First-principles data

Q: What does r²SCAN give for monoclinic Pb2Sn2HgTe5 (lead tin mercury telluride) (Cm)?
A: The V/N is 34 Å^3/atom.

Q: What does SevenNet-l3i5 (machine-learned potential) give for B2NP (R3m) (+3% biaxial strain in the (10-10) plane)?
A: The V/N is 8 Å^3/atom.

Task: estimate the GGA-PBEsol result for Sr3W2O9 (R-3m).
Answer: V/N 13 Å^3/atom

Q: What does GGA-PBEsol give for hexagonal TiTa3N4 (titanium tantalum nitride) (P-6m2)?
A: The V/N is 10 Å^3/atom.

Q: What does GGA-PBEsol give for tetragonal Cd3SnTe4 (cadmium tin telluride) (I-42m)?
A: The V/N is 37 Å^3/atom.

Q: What does HSE06 give for orthorhombic intermetallic Y2Ni2Ga (Immm) (-1.5% biaxial strain parallel to (001))?
A: The V/N is 18 Å^3/atom.

Q: What does PET-MAD-S 1.6 (machine-learned potential) give for wurtzite InAs?
A: The V/N is 28 Å^3/atom.
In experiments on InAs (F-43m), the volume is 27.79 Å³/atom (diffraction).

Q: What does r2SCAN+rVV10 give for PdB (Cmcm)?
A: The V/N is 10 Å^3/atom.